Simulation summary

With DFT (r2SCAN), we obtain for hexagonal Ga3Nb2Hf3 (#193) a mean atomic volume of 18.4 Å³ per atom. Experiment gives it a volume of 18.30 Å³/atom (diffraction).
With DFT (r2SCAN), we obtain for tetragonal Mn31CdN32 (#139) a mean atomic volume of 9.3 Å³ per atom.
With DFT (r2SCAN), we obtain for orthorhombic Fe4Ba4O11 (#38) a mean atomic volume of 14.4 Å³ per atom.
Calculations on triclinic AlInN2 (#1) (without spin polarization) with DFT (r2SCAN) yield a mean atomic volume of 12.8 Å³ per atom.
Calculations on BaCa(O2)2 (P-1) with DFT (r2SCAN) yield a mean atomic volume of 15.1 Å³ per atom.
With r²SCANh, we obtain for triclinic Zn15CdGe16As8P24 (#1) a mean atomic volume of 20.6 Å³ per atom.
Calculations on triclinic Mo15Y16SbO48 (#2) with r²SCAN+U yield a mean atomic volume of 12.5 Å³ per atom.
With DFT (r2SCAN), we obtain for rhombohedral SnLa3O6 (#148) a mean atomic volume of 17.5 Å³ per atom.